First-principles data

Al2SnO5 (space group Cmcm)
functional: r2SCANh
remark: without LO-TO splitting
top zone-centre optical mode: 895 cm-1

rhombohedral Li<sub>2</sub>ZrTeO<sub>6</sub> (space group R3, no. 146)
functional: HSE06
remark: without LO-TO splitting
top zone-centre optical mode: 833 cm-1

Gd6TeO12 (space group R-3)
functional: r²SCAN
remark: without LO-TO splitting
top zone-centre optical mode: 685 cm-1

α-Ga<sub>4</sub>GeO<sub>8</sub>
functional: r2SCANh
remark: without LO-TO splitting
top zone-centre optical mode: 839 cm-1

orthorhombic calcium orthogermanate (Ca<sub>2</sub>GeO<sub>4</sub>) (space group Cmcm, no. 63)
functional: r2SCAN0
remark: without LO-TO splitting
top zone-centre optical mode: 841 cm-1

tetragonal Ca<sub>4</sub>Bi<sub>2</sub>O (space group I4/mmm, no. 139)
functional: r2SCAN+rVV10
remark: without LO-TO splitting
top zone-centre optical mode: 328 cm-1

orthorhombic Bi<sub>24</sub>Nb<sub>2</sub>O<sub>41</sub> (space group P222, no. 16)
functional: r²SCAN
remark: without LO-TO splitting
top zone-centre optical mode: 805 cm-1

tetragonal Zn<sub>2</sub>SnSe<sub>4</sub> (space group I-42m, no. 121)
functional: r²SCAN
remark: without LO-TO splitting
top zone-centre optical mode: 234 cm-1

β-germanium nitride (space group P6<sub>3</sub>/m, no. 176)
functional: PBEsol
remark: without LO-TO splitting
top zone-centre optical mode: 890 cm-1
lab value: Ge3N4 (Fd-3m): highest zone-centre phonon = 854 cm⁻¹ (polycrystal, Raman)

orthorhombic Ho<sub>3</sub>GaO<sub>6</sub> (space group Cmc2<sub>1</sub>, no. 36)
functional: r2SCANh
remark: without LO-TO splitting
top zone-centre optical mode: 693 cm-1

monoclinic LiLa<sub>3</sub>Ti<sub>2</sub>O<sub>9</sub> (space group P2<sub>1</sub>/c, no. 14)
functional: r2SCANh
remark: without LO-TO splitting
top zone-centre optical mode: 740 cm-1

PbNd2Si2Se8 (space group Cc)
functional: r2SCAN+rVV10
remark: without LO-TO splitting
top zone-centre optical mode: 440 cm-1

orthorhombic Al<sub>2</sub>GeO<sub>5</sub> (space group Cmcm, no. 63)
functional: r2SCANh
remark: without LO-TO splitting
top zone-centre optical mode: 938 cm-1

orthorhombic K<sub>2</sub>TeS<sub>2</sub> (space group Cmc2<sub>1</sub>, no. 36)
functional: r2SCAN+rVV10
remark: without LO-TO splitting
top zone-centre optical mode: 338 cm-1

Li2SiO3 (space group Cmc21)
functional: PBE0
remark: without LO-TO splitting
top zone-centre optical mode: 1039 cm-1

trigonal CsCu<sub>3</sub>O<sub>2</sub> (space group P-3m1, no. 164)
functional: r²SCAN
remark: without LO-TO splitting
top zone-centre optical mode: 626 cm-1

monoclinic Ba<sub>3</sub>MoO<sub>6</sub> (space group P2<sub>1</sub>/c, no. 14)
functional: r2SCAN+U
remark: without LO-TO splitting
top zone-centre optical mode: 756 cm-1

monoclinic Li<sub>4</sub>Al<sub>3</sub>Cr<sub>3</sub>Sb<sub>2</sub>O<sub>16</sub> (space group Cm, no. 8)
functional: r2SCAN+U
remark: without LO-TO splitting
top zone-centre optical mode: 826 cm-1

monoclinic SrCa<sub>3</sub>Hf<sub>4</sub>O<sub>12</sub> (space group Pm, no. 6)
functional: r2SCANh
remark: without LO-TO splitting
top zone-centre optical mode: 808 cm-1

BiAl(BO3)2 (space group #5)
functional: PBE0
remark: without LO-TO splitting
top zone-centre optical mode: 1473 cm-1

PbPr2Se4 (space group #122)
functional: r2SCAN+rVV10
remark: without LO-TO splitting
top zone-centre optical mode: 177 cm-1

Al2GeS (space group I-42d)
functional: r²SCAN
remark: without LO-TO splitting
top zone-centre optical mode: 400 cm-1

tetragonal Hg<sub>2</sub>GeSe<sub>4</sub> (space group I-4, no. 82)
functional: r2SCANh
remark: without LO-TO splitting
top zone-centre optical mode: 283 cm-1

trigonal MgZn<sub>4</sub>O<sub>5</sub> (space group P3m1, no. 156)
functional: r²SCAN
remark: without LO-TO splitting
top zone-centre optical mode: 646 cm-1

tetragonal Ca<sub>3</sub>Fe<sub>2</sub>Zr<sub>2</sub>SiO<sub>12</sub> (space group I4<sub>1</sub>/acd, no. 142)
functional: r2SCAN+U
remark: without LO-TO splitting
top zone-centre optical mode: 950 cm-1

tetragonal yttrium pyrogermanate
functional: r²SCAN
remark: without LO-TO splitting
top zone-centre optical mode: 874 cm-1

monoclinic Zn<sub>2</sub>Si<sub>2</sub>AsP<sub>3</sub> (space group C2, no. 5)
functional: HSEsol
remark: without LO-TO splitting
top zone-centre optical mode: 504 cm-1

trigonal BaSr<sub>2</sub>O<sub>3</sub> (space group P-3m1, no. 164)
functional: PBE0
remark: without LO-TO splitting
top zone-centre optical mode: 437 cm-1

tetragonal Rb<sub>2</sub>NaMnF<sub>6</sub> (space group I4/mmm, no. 139)
functional: r2SCAN+U
remark: without LO-TO splitting
top zone-centre optical mode: 554 cm-1

monoclinic Cu<sub>2</sub>GaAlSe<sub>2</sub>S<sub>2</sub> (space group C2, no. 5)
functional: B3LYP
remark: without LO-TO splitting
top zone-centre optical mode: 401 cm-1

monoclinic Hf<sub>2</sub>TiO<sub>6</sub> (space group P2<sub>1</sub>/c, no. 14)
functional: r2SCAN0
remark: without LO-TO splitting
top zone-centre optical mode: 868 cm-1

cubic barium zinc tungstate (Ba<sub>2</sub>ZnWO<sub>6</sub>) (space group Fm-3m, no. 225)
functional: r2SCAN0
remark: without LO-TO splitting
top zone-centre optical mode: 856 cm-1
lab value: highest zone-centre phonon = 822 cm⁻¹ (powder, Raman)